{"compound": "BaO₄S", "space_group": "Cmcm", "method": "GGA-PBEsol", "computed smallest direct gap [eV]": 5.803}
{"compound": "LaNbO₄", "space_group": "I4₁/a", "system": "+1% biaxial strain parallel to (001)", "method": "HSE", "computed smallest direct gap [eV]": 5.732, "measured": "LaNbO4 (C2/c): optical gap = 4.35 eV (from a fit that allows for excitons, at an unstated temperature, by diffuse reflectance, on a powder)"}
{"compound": "rock-salt LiBr", "space_group": "Fm-3m", "method": "PW91", "computed smallest direct gap [eV]": 4.913, "measured": "optical gap = 7.2 eV (lowest absorption peak)"}
{"compound": "O₄Pb₂S₂SnZr", "space_group": "I4/m", "method": "HSE06@PBE", "computed smallest direct gap [eV]": 1.669}
{"compound": "FO₂Ta", "space_group": "P4/mmm", "method": "GW (G0W0 from PBE)", "computed smallest direct gap [eV]": 3.963, "measured": "FO2Ta (perovskite-type with empty A site, Pm-3m): band gap = 4.1 eV (powder, diffuse reflectance)"}
{"compound": "AlGa₂Sb₃", "space_group": "Pm", "system": "under uniaxial strain of +1% in the [001] direction", "method": "GGA-PBEsol", "computed smallest direct gap [eV]": 0.264}
{"compound": "O₆Pb₂SbSc", "space_group": "Imm2", "system": "-2.4% biaxial strain parallel to (100)", "method": "LDA", "computed smallest direct gap [eV]": 2.682}
{"compound": "GaAl2N3", "space_group": "Cmc21", "system": "-0.8% biaxial strain in the (001) plane", "method": "HSE06@PBE", "computed smallest direct gap [eV]": 4.780, "measured": "GaAl2N3 (alloy, P63mc): band gap = 4.87 eV (film, optical transmittance and reflectance)"}
{"compound": "SiSn", "space_group": "P6̄m2", "method": "PBEsol0", "computed smallest direct gap [eV]": 1.309}
{"compound": "Sr2MgWO6", "space_group": "Fm-3m", "system": "at 2 GPa", "method": "HSE06@PBE", "computed smallest direct gap [eV]": 4.731, "measured": "Sr2MgWO6 (I4/m) at ambient pressure: optical gap = 3.6 eV (at room temperature, from the onset of optical absorption)"}
{"compound": "In4Se3S", "space_group": "P3m1", "method": "GW (G0W0 from PBE)", "computed smallest direct gap [eV]": 1.063}
{"compound": "O₃SrTi", "space_group": "Pm3̄m", "system": "using the SrHfO₃ cell parameters", "method": "r²SCAN", "computed smallest direct gap [eV]": 2.372, "measured": "unstrained O3SrTi (cubic perovskite, Pm-3m): smallest direct gap = 3.77 eV (single crystal, 300 K, spectroscopic ellipsometry)"}
{"compound": "Ba₂LaO₆Sb", "space_group": "C2/m", "method": "HSE06@PBE", "computed smallest direct gap [eV]": 5.956}
{"compound": "Ca₂O₄Sn", "space_group": "Pbam", "method": "HSE06@PBE", "computed smallest direct gap [eV]": 4.524, "measured": "band gap = 5.05 eV"}
{"compound": "AlGaSb₂", "space_group": "P4̄m2", "method": "PBE+D3(BJ)", "computed smallest direct gap [eV]": 0.600}
{"compound": "Ag₃LiO₂", "space_group": "R3̄m", "system": "7.5 GPa", "method": "HSE", "computed smallest direct gap [eV]": 2.473}
{"compound": "wurtzite GaN", "space_group": "P6₃mc", "method": "GGA-PBEsol", "computed smallest direct gap [eV]": 1.901, "measured": "band gap = 3.39 eV (300 K)"}
{"compound": "O₃SnTi", "space_group": "Amm2", "method": "r²SCAN", "computed smallest direct gap [eV]": 2.046}
{"compound": "metacinnabar (HgS)", "method": "HSE", "computed smallest direct gap [eV]": 0.254, "measured": "HgS (F-43m): optical gap = 0.54 eV (film, absorption edge from transmission and reflection)"}
{"compound": "HfSnSi2O8", "space_group": "P2", "method": "PBE0", "computed smallest direct gap [eV]": 6.189}
{"compound": "Br₅ClCs₂Pb₂", "space_group": "Fmm2", "system": "-2.4% biaxial strain parallel to (010)", "method": "PBE0@PBE", "computed smallest direct gap [eV]": 2.871}
{"compound": "Al₂Ga₃InN₆", "space_group": "P3m1", "method": "rSCAN", "computed smallest direct gap [eV]": 1.249}
{"compound": "GaZnAlO4", "space_group": "R3m", "system": "on the lattice of ScZnAlO4", "method": "GGA-PBE", "computed smallest direct gap [eV]": 1.582}
{"compound": "rock-salt PbS", "method": "HSE", "computed smallest direct gap [eV]": 0.625, "measured": "smallest direct gap = 0.41 eV (rocksalt, 300 K)"}